PBE+D3(BJ) run on TaNbO2S2 in Cm finished: cell volume per atom = 16 Å³ per atom
DFT-PBE run on K3RbCd4Cl12 in Im-3m finished: cell volume per atom = 29 Å³ per atom
PET-OMat-S (machine-learned potential) run on Mg2CdPI2Cl in P4/mmm finished: cell volume per atom = 27 Å³ per atom
DFT (LDA) run on InAlO3 in R32 finished: cell volume per atom = 10 Å³ per atom
DFT-PBE run on HfVO4 in Pc finished: cell volume per atom = 11 Å³ per atom
DFT-PBEsol run on ZrTiSi2 in P2_1/m finished: cell volume per atom = 16 Å³ per atom
CHGNet 0.3.0 (machine-learned potential) run on rock-salt magnesium selenide finished: cell volume per atom = 21 Å³ per atom
DFT-PBE run on molybdenum in Im-3m finished: cell volume per atom = 16 Å³ per atom; vs expt.: volume = 15.58 Å³/atom (diffraction)
PBE+D3(BJ) run on ZrSnS2Se2 in Pm finished: cell volume per atom = 24 Å³ per atom
DFT-PBEsol run on YSc3In2N6 in Pmm2 finished: cell volume per atom = 12 Å³ per atom
PET-OMat-S (machine-learned potential) run on TaNb3AsP3 in Cm finished: cell volume per atom = 17 Å³ per atom
DFT-PBE run on germanium-III finished: cell volume per atom = 22 Å³ per atom; vs expt.: volume = 20.45 Å³/atom (diffraction)
SevenNet-0 (machine-learned potential) run on CrB4 in Immm finished: cell volume per atom = 7 Å³ per atom; vs expt.: volume = 7.45 Å³/atom (diffraction)
DFT-PBEsol run on aluminum nitride in F-43m finished: cell volume per atom = 10 Å³ per atom; vs expt.: AlN (P63mc): volume = 10.43 Å³/atom (diffraction)
DFT-r2SCAN run on niobium pentoxide in Pbam finished: cell volume per atom = 17 Å³ per atom; vs expt.: Nb2O5 (C2/c): volume = 11.91 Å³/atom (diffraction)
PBE+D3(BJ) run on ZrSeTe in P3m1 finished: cell volume per atom = 26 Å³ per atom
DFT (LDA) run on NiAuSn8 in C222 finished: cell volume per atom = 23 Å³ per atom
SevenNet-0 (machine-learned potential) run on KLiTaNbO6 in R3 finished: cell volume per atom = 13 Å³ per atom
DFT-PBE run on europium monoxide in Fm-3m finished: cell volume per atom = 16 Å³ per atom; vs expt.: volume = 17.01 Å³/atom (diffraction)
DFT-PBEsol run on Ag3Cu3In2 in Pmm2 finished: cell volume per atom = 17 Å³ per atom
vdW-DF-cx run on gamma-copper(I) bromide in F-43m finished: cell volume per atom = 23 Å³ per atom; vs expt.: volume = 23.09 Å³/atom (diffraction)
PET-MAD-S 1.6 (machine-learned potential) run on Si4Ge3Sn in Pm finished: cell volume per atom = 23 Å³ per atom
SevenNet-0 (machine-learned potential) run on chromium diantimonide in Pnnm (remark: not the ground state) finished: cell volume per atom = 23 Å³ per atom; vs expt.: volume = 22.59 Å³/atom (diffraction)
PBE+D3(BJ) run on Pb2Sn2S3Se3 in C2/m finished: cell volume per atom = 25 Å³ per atom